rock-salt InN in Fm-3m by DFT-PBEsol => volume 13 Å3/atom; vs expt.: InN (P63mc): volume 15.39 Å³/atom (diffraction)